With HSE, we obtain for tetragonal yttrium orthophosphate a theoretical least direct gap of 8.04 eV and a theoretical band gap with spin-orbit coupling of 7.83 eV. When it is measured, the optical gap is 8.55 eV (powder, 7 K, exciton peak in VUV luminescence excitation spectrum) and the band gap is 8.1 eV.

With r²SCAN, we obtain for Zr2TiN (Immm) a density of 5.99 g/cm³, an energy above competing phases of 31 meV/atom, a cohesive energy of 6.25 eV/atom and a states at Fermi level of 0.60 per eV per atom.

With HSE, we obtain for Mn16PdCr7O32 (P1) a theoretical band gap of 2.23 eV.

With r²SCAN, we obtain for the (131) surface of Cr2B3 (Cmcm) an adsorption energy of H by r2SCAN of -0.63 eV, an adsorption energy of Cl by r2SCAN of -1.44 eV and an adsorption energy of H less that of Cl by r2SCAN of 0.81 eV.

With r²SCAN, we obtain for Nd6InSi2 (Immm) a density of 6.49 g/cm³, an energy above competing phases of -3 meV/atom and a states at Fermi level of 0.69 per eV per atom.

With a hydrogen-like model (on r2SCAN's band mass), we obtain for Hf substituting for Ga (Hf_Ga) in Ga8BiAs7 (F-43m) (remark: a hydrogen-like estimate) a defect's deepest level by HSE06, from the nearer band edge of 0.00 eV and a Hf's donor level below the conduction-band bottom, by HSE06 of 0.00 eV.

With RPBE, we obtain for the (110) surface of B2 RuGa (Pm-3m) (remark: on (110), next to Ru) a barrier to splitting gaseous H2O in RPBE of 0.73 eV, a barrier to splitting adsorbed H2O in RPBE of 0.87 eV, a transition-state energy for splitting H2O in RPBE of 0.73 eV and an energy of H2O's fragments side by side in RPBE of 0.13 eV.

Calculations on Co substituting for Al (Co_Al) in GaAlAsP (R3m) with r2SCAN, against HSE06's band edges yield a defect's donor level, below the conduction-band bottom of 1.91 eV, a depth of Co's deepest level of 0.36 eV and a defect's acceptor level, above the valence-band top of 0.36 eV.